[SevenNet-l3i5 (machine-learned potential)] AlIn3Sc2N6 (space group Pm), uniaxial [100] strain of +2%: volume = 12.0 Å3/atom
[GFN1-xTB (tight binding)] AlGa5P6 (space group P3m1): volume = 22.3 Å3/atom
[PBEsol] HfZr3O8 (space group Amm2), +0.5% uniaxial strain along [100]: volume = 11.0 Å3/atom
[rev-vdW-DF2] GeO (germanium monoxide) (space group P4/nmm): volume = 14.3 Å3/atom
[PET-OMat-S (machine-learned potential)] CsPbBr3 (cesium lead bromide) (space group Amm2), uniaxial [010] strain of +2.4%: volume = 42.8 Å3/atom [experimental value: unstrained CsPbBr3 (Pnma): volume 39.83 Å³/atom (diffraction)]
[PBE] AlInO3 (space group Pm-3m): volume = 10.3 Å3/atom
[SCAN] AgInPCl (space group P-6m2), at 4 GPa: volume = 23.6 Å3/atom
[PBE] ordered KAgSe0.5Te0.5 (space group P4mm), +2% (001) biaxial strain: volume = 30.0 Å3/atom
[GFN1-xTB (tight binding)] NiSi (nickel monosilicide) (space group P6_3/mmc), NiAs-type starting geometry: volume = 14.2 Å3/atom [experimental value: NiSi (Pnma): volume 12.09 Å³/atom (diffraction)]
[PET-OMat-S (machine-learned potential)] ordered In0.8Al0.2P (space group Imm2), -0.8% (100) biaxial strain: volume = 24.9 Å3/atom
[WC] AuCu3-type In3Y (space group Pm-3m): volume = 24.0 Å3/atom [experimental value: volume 24.33 Å³/atom (diffraction)]
[PBE] TiMg2SiO6 (space group R3): volume = 9.9 Å3/atom
[r2SCAN] ordered Sn0.5Si0.5O2 (space group Cmmm): volume = 9.9 Å3/atom
[optB88-vdW] AlCsSeTe (space group Fmmm): volume = 34.5 Å3/atom
[GFN1-xTB (tight binding)] ordered InP0.2As0.6Sb0.2 (space group R3m): volume = 28.9 Å3/atom
[GFN1-xTB (tight binding)] B2NAs (space group P-6m2) (remark: doubtful: it relaxed to a cell whose proportions differ from the given one's by over 8%): volume = 13.8 Å3/atom
[MACE-MPA-0 (machine-learned potential)] chalcopyrite CuGaSe2 (space group I-42d): volume = 22.7 Å3/atom [experimental value: volume 21.76 Å³/atom (293 K, diffraction)]
[PBE+U] PbCr7O12 (space group R-3): volume = 10.5 Å3/atom
[CHGNet 0.3.0 (machine-learned potential)] TaTiO4 (space group I-4m2): volume = 12.5 Å3/atom
[PBE+D3(BJ)] VHf2S6 (space group C2/m), +1.2% (010) biaxial strain: volume = 20.3 Å3/atom
[EAM (force field)] Mo3Al5 (space group P4/mmm): volume = 17.3 Å3/atom
[PBE] Sc2Sn2Se5 (space group Cm): volume = 26.5 Å3/atom
[MACE-MPA-0 (machine-learned potential)] Pt2MoNb (space group Pm), -2% (001) biaxial strain: volume = 15.7 Å3/atom
[SevenNet-l3i5 (machine-learned potential)] GePb3C3Sn (space group Pmm2): volume = 20.7 Å3/atom